DFT results

Formula & Symmetry & System & expt. & Method & Remark & Result \\
\hline
BiGa2AlP4 & Pm & - & - & PET-OMat-S (machine-learned potential) & - & lowest optical phonon frequency at Γ (imaginary shown as negative) 48.64 cm-1 \\
GeTi3O8 & Pmmm & - & - & r2SCAN & - & average volume per atom 10.2 Å3/atom \\
HfSi5N8 & R-3m & - & - & MACE-MPA-0+D3(BJ) (machine-learned potential) & - & G_Hill 216.5 GPa; Young's modulus (Voigt–Reuss–Hill average) 518.0 GPa; elastic stiffness coefficient c11 591.6 GPa; elastic stiffness coefficient c12 139.0 GPa; elastic stiffness coefficient c13 120.4 GPa; elastic stiffness coefficient c33 615.1 GPa \\
scheelite-type YVO4 & I41/a & - & YVO4 (I41/amd): volume = 13.28 Å³/atom (diffraction) & PET-MAD-S 1.6 (machine-learned potential) & - & average volume per atom 11.8 Å3/atom \\
ordered In0.5Ga0.25Al0.25N & Cm & ε_[100] = +0.75%, uniaxial & - & GFN1-xTB (tight binding) & - & average volume per atom 14.9 Å3/atom \\
NiCu & Pm-3m & - & - & EAM (force field) & - & average volume per atom 12.1 Å3/atom \\
ordered WTe1.5S0.5 & - & atomically thin sheet & - & HSE06 & - & calculated smallest valence-to-conduction band gap at the same k-point 1.692 eV \\
BaGa2Al2 intermetallic & C2/m & - & - & SevenNet-l3i5 (machine-learned potential) & - & B0 48 GPa \\
ordered Hf0.25Zr0.25Ti0.5Si & Pm & ε_[001] = +3%, uniaxial & - & PBE & - & average volume per atom 16.5 Å3/atom \\
double perovskite Cs2NaScCl6 & Fm-3m & - & - & PET-OMat-S+D3(BJ) (machine-learned potential) & - & B0 23 GPa \\
Mn2OS & P21/m & - & - & SevenNet-l3i5 (machine-learned potential) & doubtful: it relaxed to a cell whose proportions differ from the given one's by over 8%; without LO-TO splitting & highest-frequency Γ mode without LO–TO splitting 435 cm-1 \\
platinum silicide (Pt6Si5) & P21/m & ε_[010] = -1%, uniaxial & - & PBEsol & - & N(E) within ~0.4 eV of EF 0.163 states/eV per atom; strain-induced change in total energy 0.604 meV per atom; σ (uniaxial, tension positive) -1.383 GPa \\
strontium zinc antimonide (SrZn2Sb2) & P-3m1 & under 1 GPa & - & PBEsol & - & volumetric change -1.986 % \\
LaLuSi2O7 & C2 & - & - & revPBE & - & CBM effective mass 0.57 mₑ \\
WSiC2 & P63mc & - & - & PET-OMat-S (machine-learned potential) & without LO-TO splitting & highest-frequency Γ mode without LO–TO splitting 796 cm-1 \\
open-framework Si (Si24) & Cmcm & - & Si (Fd-3m): volume = 20.02 Å³/atom (298 K, diffraction) & PBE & - & average volume per atom 22.0 Å3/atom \\
chromium iron arsenide (CrFeAs2) & Pmc21 & - & - & SCAN & doubtful & N(E) within ~0.2 eV of EF 0.331 states/eV per atom; spin polarisation of the electronic states near the Fermi level 5.25 % \\
tantalum niobium vanadium oxide (Ta2NbVO10) & Amm2 & - & - & r2SCAN+D3(BJ) & doubtful & CBM effective mass 1.46 mₑ \\
CrB-type VB & - & - & - & PBE & - & N(E) within ~0.2 eV of EF 0.306 states/eV per atom; average vF 3.871 10⁵ m/s \\
Si4GeC3 & P-43m & (001) biaxial strain, ε = +3% & - & PBEsol & - & theoretical density 3.493 g/cm³; avg. NN distance rNN 2.015 Å; shortest Si–X distance (X in the first shell) 1.980 Å; maximum first-shell bond length around silicon 2.234 Å; (001) out-of-plane strain -2.398 % \\
ordered Cd0.5Zn0.5Te & R3m & - & - & HSE06@PBE & - & calculated E_gap 1.59 eV \\
ZrSiO4 & F-43m & in the unit cell of TiSiO4 & - & PBE & - & lowest optical phonon frequency at Γ (imaginary shown as negative) -228.3 cm-1 \\
strontium hafnium tin oxide (Sr2HfSnO6) & P4/mmm & under 6 GPa & - & PBEsol & - & G_Hill 106.7 GPa; Young's modulus (Voigt–Reuss–Hill average) 270.4 GPa; elastic stiffness coefficient c11 331.9 GPa; elastic stiffness coefficient c12 158.7 GPa; elastic stiffness coefficient c13 94.46 GPa \\
NiW3 & Fm-3m & - & - & PBE & without LO-TO splitting & highest-frequency Γ mode without LO–TO splitting 187 cm-1 \\